Crystal	Case	Theory	Remark	Result	experimental value
zinc- and hafnium-codoped wurtzite AlN, with 16.7% and 16.7% of cation sites occupied, respectively	(0001) film at +2% biaxial strain, one quasi-random Al32Zn8Hf8N48 cell	r2SCAN+rVV10	the same calculation in HSE06 missed its lab check	calculated electronic band gap (counting any defect levels) 2.44 eV	-
perovskite BaTiO3 with 1 Mg for Ti and 2 Ta for Ti in 8 formula units	lowest arrangement found, stress-free, space group Cm	HSE06 on r2SCAN+rVV10 geometries	not checked against measurements	calculated electronic band gap 3.69 eV	-
rutile TiO2 with 2 Al_Ti and 1 V_O per 8-f.u. cell	lowest arrangement found, (110) film clamped to the lattice of MoO2, space group P1	DD-PBE0 on r2SCAN+rVV10 geometries	not checked against measurements	calculated electronic band gap 4.17 eV	-
polar orthorhombic (Pca21) Hf0.5Zr0.5O2 with Y on 12.5% of the cation sites and compensating vacancies on 3.12% of the O sites	(001) film at -2% biaxial strain, one quasi-random Hf14Zr14Y4O62 cell	HSE06 on r2SCAN+rVV10 geometries	not checked against measurements	calculated electronic band gap (counting any defect levels) 5.40 eV	-
tetragonal P42/nmc ZrO2 with Al substituting 18.8% of the cation sites and charge-compensating vacancies on 4.69% of the O sites	stress-free, one quasi-random Zr26Al6O61 cell	r2SCAN+rVV10	not checked against measurements; the tetragonal cell is distorted, and is tetragonal only on average	calculated electronic band gap (counting any defect levels) 4.07 eV	-
neodymium indate perovskite	-	HSE06 on r2SCAN+rVV10 geometries	4f levels left out	calculated electronic band gap 4.33 eV	optical gap = 4.13 eV (powder, diffuse reflectance)
Be-substituted m-phase Hf0.5Zr0.5O2 (P21/c) with a Be cation fraction of 3.12% and a compensating O-vacancy fraction of 1.56%	clamped to the polar phase's (001) plane at +2% biaxial strain, in its own lowest orientation, one quasi-random Zr16Hf15BeO63 cell	DFT (LDA)	not checked against measurements	calculated electronic band gap (counting any defect levels) 3.62 eV	-
calcium- and zirconium-codoped wurtzite AlN, with 25% and 25% of cation sites occupied, respectively	stress-free, one quasi-random Al24Ca12Zr12N48 cell	HSE06 on r2SCAN+rVV10 geometries	this method missed its lab check	calculated electronic band gap (counting any defect levels) 2.49 eV	-
anatase TiO2 with 1 Sr for Ti and 2 interstitial H in 16 formula units	lowest arrangement found, stress-free, space group C2	r2SCAN+rVV10	not checked against measurements	calculated electronic band gap 2.47 eV	-
wurtzite InN, 180° domain wall, (21-30) wall plane	an IDB* with a kink every 2½ cells, whose step moves those kinks	r2SCAN+rVV10	not checked against measurements; one structure has almost no gap; small changes of the gap are unreliable	calculated electronic band gap (of a single domain, on the supercell's k-mesh) 0.07 eV; calculated electronic band gap (with the walls, on the supercell's k-mesh) 0.09 eV; ΔE_VBM relative to a single domain 0.00 eV; Ec − Ec(single domain) 0.02 eV	-
Al-substituted m-phase Hf0.5Zr0.5O2 (P21/c) with an Al cation fraction of 6.25% and a compensating O-vacancy fraction of 1.56%	clamped to the polar phase's (001) plane at -1% biaxial strain, in its own lowest orientation, one quasi-random Hf15Zr15Al2O63 cell	DFT-r2SCAN	not checked against measurements	calculated electronic band gap (counting any defect levels) 4.30 eV	-
wurtzite GaN with Mg on 8.33% of the cation sites and Ge on 8.33% of the cation sites	stress-free, one quasi-random Ga40Mg4Ge4N48 cell	DFT-r2SCAN	the same calculation in HSE06 missed its lab check	calculated electronic band gap (counting any defect levels) 1.98 eV	-
B1 MgO with 2 substitutional Be on the Mg sublattice per 16-formula-unit supercell	one quasi-random cell, (111) film clamped to the lattice of TiN, space group P1	DD-PBE0 on r2SCAN+rVV10 geometries	not checked against measurements	calculated electronic band gap 7.58 eV	-
(Zn, Si) co-doped layered hexagonal AlN with 8.33% Zn and 8.33% Si on the cation sites, layers held flat	stress-free, one quasi-random Al40Zn4Si4N48 cell	HSE06 on r2SCAN+rVV10 geometries	this method missed its lab check	calculated electronic band gap (counting any defect levels) 4.40 eV	-
(Y, Gd)-codoped ZrO2 in the antipolar Pbca structure (6.25% and 6.25% cation substitution, respectively, with compensating vacancies at 3.12% of O sites)	stress-free, one quasi-random Zr28Y2Gd2O62 cell	HSE06 on r2SCAN+rVV10 geometries	not checked against measurements; 4f levels left out	calculated electronic band gap (counting any defect levels) 5.24 eV	-
tetragonal P42/nmc HfO2 with B substituting 6.25% of the cation sites and charge-compensating vacancies on 1.56% of the O sites	stress-free, one quasi-random Hf30B2O63 cell	DFT (LDA)	not checked against measurements; the tetragonal cell is distorted, and is tetragonal only on average	calculated electronic band gap (counting any defect levels) 4.09 eV	-
Sc-substituted m-phase Hf0.5Zr0.5O2 (P21/c) with a Sc cation fraction of 6.25% and a compensating O-vacancy fraction of 1.56%	stress-free, one quasi-random Hf15Zr15Sc2O63 cell	HSE06 on r2SCAN+rVV10 geometries	not checked against measurements	calculated electronic band gap (counting any defect levels) 5.04 eV	-
polar orthorhombic (Pca21) Hf0.5Zr0.5O2 with Er on 18.8% of the cation sites and compensating vacancies on 4.69% of the O sites	stress-free, one quasi-random Hf13Zr13Er6O61 cell	DFT-HSE06	not checked against measurements; the polar phase is strongly distorted; a more distorted form of the stress-free polar phase is lower; 4f levels left out	calculated electronic band gap (counting any defect levels) 5.38 eV	-
lithium- and hafnium-codoped wurtzite AlN, with 12.5% and 25% of cation sites occupied, respectively	stress-free, one quasi-random Al30Hf12Li6N48 cell	DFT-HSE06	this method missed its lab check	calculated electronic band gap (counting any defect levels) 2.80 eV	-
Ga0.75Sc0.25N in the flat-layer P6_3/mmc-type hexagonal structure (planarity imposed), 4.17% of cation sites occupied by In	stress-free, one quasi-random Ga34Sc12In2N48 cell	DFT (LDA)	the same calculation in HSE06 missed its lab check	calculated electronic band gap (counting any defect levels) 1.71 eV	-
orthorhombic Pca2_1 HfO2 with Al and Ge on 12.5% and 6.25% of the cation sites and compensating V_O on 3.12% of the O sites	stress-free, one quasi-random Hf26Al4Ge2O62 cell	DFT-r2SCAN	not checked against measurements; the polar phase is strongly distorted	calculated electronic band gap (counting any defect levels) 4.27 eV	-
wz-AlN with a cation-site In concentration of 16.7%	(0001) film at -1% biaxial strain, one quasi-random Al40In8N48 cell	DFT (LDA)	the same calculation in HSE06 missed its lab check	calculated electronic band gap (counting any defect levels) 3.09 eV	-
rutile TiO2 with 2 Al_Ti and 1 V_O per 8-f.u. cell	lowest arrangement found, (110) film clamped to the lattice of SnO2, space group P1	HSE06 on r2SCAN+rVV10 geometries	not checked against measurements	calculated electronic band gap 3.94 eV	-
rutile TiO2 with 2 Al_Ti and 1 V_O per 8-f.u. cell	lowest arrangement found, (101) film at +1% biaxial strain, space group P1	HSE06 on r2SCAN+rVV10 geometries	not checked against measurements	calculated electronic band gap 3.78 eV	-
rock salt Al0.75Sc0.25N with Hf on 12.5% of the cation sites and compensating vacancies on 4.17% of the cation sites	stress-free, one quasi-random Al28Sc12Hf6N48 cell	HSE06 on r2SCAN+rVV10 geometries	this method missed its lab check	calculated electronic band gap (counting any defect levels) 1.69 eV	-
vertical heterostructure of one BN monolayer on one polar α-In2Se3-type In2Te3 monolayer	√3×√3 on 1×1 cells, rotated by 30°, the polar layer strained to fit, the polar layer's dipole away from BN, which lies on its sixfold side	HSE06 on r2SCAN+rVV10 geometries	not checked against measurements	calculated electronic band gap 1.30 eV	-
lutetium and niobium co-doped HfO2, monoclinic P21/c polymorph, 12.5% and 12.5% of cation sites respectively	stress-free, one quasi-random Hf24Lu4Nb4O64 cell	DFT-HSE06	not checked against measurements	calculated electronic band gap (counting any defect levels) 4.41 eV	-
In-doped rocksalt Al0.83Sc0.17N with 8.33% of the cation sites substituted	stress-free, one quasi-random Al36Sc8In4N48 cell	HSE06 on r2SCAN+rVV10 geometries	this method missed its lab check	calculated electronic band gap (counting any defect levels) 3.56 eV	-
wurtzite AlN with compensating vacancies on 4.17% of the cation sites and compensating vacancies on 4.17% of the N sites	stress-free, Al46N46 cell	DFT-HSE06	this method missed its lab check	calculated electronic band gap (counting any defect levels) 2.93 eV	-
180° ferroelectric domain wall parallel to (110) in the polar orthorhombic (Pca2_1) phase of Hf0.5Zr0.5O2	with the tetragonal pattern kept and the polar layers in register, cations ordered in planes that alternate along b	HSE06 on r2SCAN+rVV10 geometries	not checked against measurements	calculated electronic band gap (of a single domain, on the supercell's k-mesh) 5.69 eV; calculated electronic band gap (with the walls, on the supercell's k-mesh) 5.65 eV; ΔE_VBM relative to a single domain 0.04 eV; Ec − Ec(single domain) 0.00 eV	-
tetragonal (P42/nmc) Hf0.5Zr0.5O2 with Ga on 6.25% of the cation sites and compensating vacancies on 1.56% of the O sites	clamped to the polar phase's (111) plane at 0% biaxial strain, in its own lowest orientation, one quasi-random Hf15Zr15Ga2O63 cell	HSE06 on r2SCAN+rVV10 geometries	not checked against measurements; the tetragonal cell is distorted, and is tetragonal only on average	calculated electronic band gap (counting any defect levels) 5.80 eV	-
Ba-substituted m-phase HfO2 (P21/c) with a Ba cation fraction of 3.12% and a compensating O-vacancy fraction of 1.56%	clamped to the polar phase's (111) plane at +3% biaxial strain, in its own lowest orientation, one quasi-random Hf31BaO63 cell	HSE06 on r2SCAN+rVV10 geometries	not checked against measurements	calculated electronic band gap (counting any defect levels) 5.60 eV	-